| compound | space group | case | method | remark | result | experiment |
|---|---|---|---|---|---|---|
| PX-phase lead(II) titanate | - | - | r2SCAN+rVV10 | - | bulk modulus B 73 GPa | PbTiO3 (P4mm): bulk modulus = 81.56 GPa |
| AgCuF4 | P21/c | - | r2SCAN+U | - | net spin moment 0.00 μ_B/atom | - |
| trigonal CaMgZnP2 | P3m1, No. 156 | - | r2SCAN+rVV10 | - | E_f -0.99 eV/atom | - |
| Sn6SiO8 | P63mc | - | r2SCAN+rVV10 | - | V/N 17.9 Å³/atom | volume = 18.77 Å³/atom (diffraction) |
| monoclinic BaSr3Zr4O12 | Pm, No. 6 | - | r2SCAN | - | optical dielectric constant 4.31; min ω_opt(Γ) 79 cm-1; highest zone-centre phonon wavenumber with the longitudinal-optical (LO) correction 791 cm-1; average polar-mode frequency ⟨ω⟩ 146 cm-1 | - |
| orthorhombic Ta5V | Cmmm, No. 65 | wavelength: 555, thickness: 200 | PBEsol | - | yellowness (b*) -4; chroma C* 4; solar absorptivity of a planar surface 33 %; light transmittance τv of a layer of thickness 200 nm under daylight illumination 0.00 %; spectral bandwidth of optical hyperbolicity 0.00 eV; variation of reflectance R with polarisation at 555 nm 1 points | - |
| PdIr2F9 | P321 | - | r2SCAN | - | Λ50 at 300 K (phonon BTE, r2SCAN) 28.4 nm; r2SCAN BTE 4ph share of heat-carrying phonon scattering at T = 300 K 16.4 % | - |
| orthorhombic MgGa2SiN4 | Pmn21, No. 31 | temperature: 300 | Boltzmann equation in the hybrid HSE06 | - | average lattice thermal conductivity at 300 K from the Boltzmann transport equation (HSE06) 77.73 W/mK; phonon thermal conductivity κph at 300 K in the direction of poorest heat conduction, calculated with HSE06 72.86 W/mK; max/min LTC anisotropy at 300 K (DFT-HSE06 + BTE) 1.13; mean relative phonon linewidth at 300 K (BTE, HSE06) 0.41 %; coherence (tunnelling) conductivity normalised to total κL at 300 K (HSE06 + BTE) 0.23 % | - |
| schafarzikite-type MgSb2O4 | - | - | HSE06 | - | E_f -1.76 eV/atom | - |
| rhombohedral YInTe2 | R-3m, No. 166 | - | HSE06 | - | theoretical direct band gap 1.44 eV; theoretical density 5.57 g/cc; decomposition energy ΔEd (compound minus competing phases) 16 meV atom⁻¹ | - |
| Pu2C3-type dithorium tricarbide | - | - | r2SCAN | - | net spin moment 0.00 μ_B/atom | - |
| NaBaB12 | Fm-3m | - | r2SCAN, from the optical spectrum | - | plasma frequency of the Drude term 3.62 eV | - |
| SbTe3 | P4/mmm | - | r2SCAN+rVV10 | - | theoretical density 6.69 g/cc; decomposition energy ΔEd (compound minus competing phases) 124 meV atom⁻¹; crystal binding energy relative to isolated atoms 2.53 eV/atom; electronic density of states at the Fermi level N(EF) 0.57 per eV per atom | - |
| cubic LiMgIrIn | F-43m, No. 216 | - | r2SCAN | - | E_f -0.45 eV/atom | - |
| tetragonal RuSn2 | I4/mcm, No. 140 | - | r2SCAN | - | ratio of the second-largest to the largest principal plasma energy 1; solar absorptivity of a planar surface 45 %; light transmittance τv of a layer of thickness 10 nm under daylight illumination 40 %; Q_LSP (−ε′/ε″) at 633 nm 0.00; optical reflectance for 633 nm light 44 %; variation of reflectance R with polarisation at 633 nm 13 points | - |
| KZn2(BO3)Br2 | R32 | - | r2SCAN | - | bulk modulus B 35 GPa | - |
| triclinic AgTiF6 | P-1, No. 2 | - | r2SCAN+U | - | net spin moment 0.00 μ_B/atom | - |
| rhombohedral AlSiP | R3m, No. 160 | plane: (1 0 1), donors: 5, acceptors: 5, bias: 2, permittivity: 27.4 | Kwant, on bands from HSE06 with spin-orbit coupling | or less, for an indirect gap, without phonons, with a chosen permittivity of 27.4 | J_peak (forward tunnelling) -6 log₁₀ of A/cm² | - |
| orthorhombic PbIn2O5 | Cmcm, No. 63 | - | HSE06 | - | theoretical direct band gap 1.74 eV | - |
| orthorhombic Sc3RhSi3 | Pnma, No. 62 | wavelength: 555, thickness: 200 | PBEsol, for the best-conducting or the mean polarisation | above a zero of ε1 at 0.17 eV that is too damped to count | lowest plasmon energy for the most conductive or the average polarisation 16.84 eV | - |
| tetragonal Rb2NaMnF6 | I4/mmm, No. 139 | start: r²SCAN | spin-polarised G0W0@r2SCAN | - | energy separation from the CBM up to the lowest empty d state in one-shot GW on r2SCAN 0.00 eV | - |
| cubic Ba6HfO8 | Fm-3m, No. 225 | (100) face | r2SCAN | - | surface energy per unit area 0.46 J m⁻² | - |
| Ca3Ga2Sn2SiO12 | I41/acd | - | HSE06 | - | V/N 12.2 Å³/atom | - |
| Pd4Ta2O9 | P-3c1 | temperature: 300, grain: 20, mass of: Pd, mass: 58.7 | Boltzmann equation in r2SCAN+U, with Pd's mass set to 58.7 | - | mean phonon Γ/ω at 300 K (r2SCAN+U BTE, atomic mass of one species altered) 2.37 %; relative coherence contribution to the lattice thermal conductivity at 300 K (BTE, r2SCAN+U, mass of one element modified) 7.20 %; ratio of four-phonon to total scattering for heat-transporting modes at T = 300 K in an r2SCAN+U BTE calculation with the mass of one atomic species altered 5.4 %; Λ50 at 300 K (phonon BTE, r2SCAN+U, mass of one element changed) 56.5 nm | - |